We ran r2SCAN on NdTaO4 (neodymium orthotantalate) in P21/c and found that its V/N is 13.2 A^3/atom. In experiments on NdTaO4 (C2/c), the volume is 13.12 Å³/atom (diffraction).
We ran r2SCAN on Sc3InN4 in Pm-3m and found that its V/N is 11.7 A^3/atom.
When Ta7Rh23Pt10 in P-6m2 is calculated with PBEsol, the V/N is 14.4 A^3/atom.
We ran r2SCAN+rVV10 on Ba3NiC6 in P63/m and found that its V/N is 22.7 A^3/atom.